Simulation summary

Crystal & Space group & Case & observed & Method & Remark & Bulk modulus K [GPa] \\
\hline
orthorhombic InGaAlAs$_2$Sb & No. 31 & 2/2 superlattice & - & PET-OMat-S (machine-learned potential) & - & 51 \\
orthorhombic FeCoNi$_2$B$_4$ & No. 25 & 1/1 superlattice & - & SevenNet-l3i5 (machine-learned potential) & - & 266 \\
orthorhombic WGaB & No. 63 & - & - & PET-MAD-S 1.6 (machine-learned potential) & - & 231 \\
trigonal Hf$_2$ZrCN$_2$ & No. 156 & - & - & PET-OMat-S (machine-learned potential) & - & 231 \\
hexagonal KGeSb & No. 186 & - & - & LDA & - & 31 \\
tetragonal Li$_4$Cu$_2$GeSb & No. 115 & 1/1 superlattice & - & MACE-MPA-0 (machine-learned potential) & - & 57 \\
hexagonal ordered W$_{0.5}$Mo$_{0.5}$SeS & No. 187 & 2/2 superlattice & - & GFN1-xTB (tight binding) & - & 54 \\
trigonal ordered Sn$_{0.5}$Ge$_{0.5}$Se$_2$ & No. 164 & 1/1 superlattice & - & PBE+D3(BJ) & - & 36 \\
orthorhombic ordered Ba$_{0.5}$Sr$_{0.5}$Zr$_{0.5}$Ti$_{0.5}$O$_3$ & No. 25 & 2/2 superlattice & - & rigid-ion Morse (force field) & doubtful & 173 \\
triclinic PdPtAs$_4$ & No. 2 & 1/1 superlattice & - & PBEsol & - & 97 \\
trigonal ordered HgSi$_{0.5}$Ge$_{0.5}$N$_2$ & No. 156 & 1/1 superlattice & - & MACE-MPA-0 (machine-learned potential) & - & 136 \\
tetragonal Hf$_4$CN & No. 119 & - & - & MACE-MPA-0 (machine-learned potential) & - & 170 \\
Ta2WCo & Fm-3m & - & - & PET-OMat-S (machine-learned potential) & - & 206 \\
trigonal HfMoCN & No. 164 & 2/2 superlattice & - & PBE & - & 265 \\
Cd2SeSO8 & C2/m & 2 + 2 superlattice & - & MACE-MPA-0 (machine-learned potential) & - & 51 \\
orthorhombic FeCoNi & No. 25 & 1/1 superlattice & FeCoNi (alloy, Fm-3m): bulk modulus 177 GPa (from single-crystal sound velocities) & EAM (force field) & - & 154 \\
hexagonal BaAgBi & No. 194 & - & - & PBEsol & - & 40 \\
zinc-blende GaSb & F-43m & - & bulk modulus 56 GPa (polycrystal, 298 K) & r2SCAN & - & 53 \\
tetragonal LaGdPt$_2$Bi$_2$ & No. 115 & 1/1 superlattice & - & PET-OMat-S (machine-learned potential) & - & 82 \\
rhombohedral Hf$_3$Zr$_3$AlSn & No. 146 & 1/1 superlattice & - & PET-OMat-S (machine-learned potential) & - & 98 \\
monoclinic CoPdPtNi$_2$ & No. 7 & 2/2 superlattice & - & PET-OMat-S (machine-learned potential) & - & 196 \\
rhombohedral Ni$_6$FePt & No. 166 & 2/2 superlattice & - & EAM (force field) & - & 188 \\
orthorhombic ordered PdGe$_{0.5}$Si$_{0.5}$ & No. 31 & - & - & PET-OMat-S (machine-learned potential) & - & 134 \\
triclinic Nb$_2$Mo$_2$W$_2$IrPt & No. 1 & 2/2 superlattice & - & PET-OMat-S (machine-learned potential) & - & 248 \\